compound & symmetry & method & volume per atom [A^3/atom] & observed \\
\hline
Cs2CaYbCl6 & Fm-3m & r²SCAN+rVV10 & 31 & - \\
Cu$_2$Cr$_4$Te$_3$Se$_3$ & P31m & r²SCAN+rVV10 & 20 & - \\
EuCO$_3$ & P6$_3$mc & r²SCAN+rVV10 & 13 & - \\
LiCaAl & Imma & r2SCAN & 23 & - \\
Bi$_2$HgTe$_3$ & R-3m & r²SCAN+rVV10 & 35 & - \\
NbI$_2$Br$_2$ & Cm & r²SCAN+rVV10 & 33 & - \\
Sr$_2$HgF$_6$ & P-62m & r²SCAN+rVV10 & 14 & - \\
Co$_2$SeCl$_2$ & I-4m2 & r2SCAN & 24 & - \\
Li$_2$NiFe$_2$O$_5$ & C2/m & r²SCAN+U & 9 & - \\
Cu$_2$MgO$_4$ & P-1 & LDA & 11 & - \\
YCu$_4$Sn & F-43m & r2SCAN & 16 & - \\
CrNiP & Pnma & r2SCAN & 12 & - \\
BaMg$_2$P$_2$ & Pnma & r2SCAN & 24 & - \\
ScRhTe & Pnma & PBE & 20 & - \\
CsZnSb & P63/mmc & r²SCAN+rVV10 & 36 & - \\
Sc$_6$Be$_{16}$Ge$_7$ & P-6 & r2SCAN & 13 & - \\
NiFeSiO$_4$ & Imma & r²SCAN+U & 10 & - \\
LiDyO2 & Pnma & r2SCAN & 12 & LiDyO2 (P21/c): volume = 13.18 Å³/atom (diffraction) \\
AcBr$_3$ & P6$_3$/m & r²SCAN+rVV10 & 33 & volume = 33.06 Å³/atom (diffraction) \\
U$_3$Ni$_3$Sb$_4$ & I-43d & r²SCAN+rVV10 & 21 & - \\
CsSb & P2$_1$/c & r²SCAN+rVV10 & 46 & CsSb (P212121): volume = 46.16 Å³/atom (diffraction) \\
CoNi3Ge3Sb & Pm & r2SCAN & 14 & - \\
Nb$_6$RhAu & Pm-3 & PBE & 18 & - \\
defect chalcopyrite ZnIn$_2$Se$_4$ & - & HSEsol & 27 & volume = 26.60 Å³/atom (diffraction) \\
Cu$_3$TeSe$_3$Cl & R3m & r²SCAN+rVV10 & 22 & - \\
SrSn2As2 & R-3m & HSE06 & 28 & volume = 27.27 Å³/atom (diffraction) \\
Lu$_3$O$_4$Cl & P4/mmm & r2SCAN & 16 & - \\
Li$_2$Cd$_2$O$_3$ & C2/m & r2SCAN & 12 & - \\
BaAcMnFeO6 & F-43m & r2SCAN & 12 & - \\
WICl2 & Cmcm & r²SCAN+U+rVV10 & 30 & - \\
FeIr$_3$ & P6$_3$/mmc & r2SCAN & 14 & - \\
Hg$_3$AsTe$_4$I & P6$_3$mc & HSE06+D3 & 31 & - \\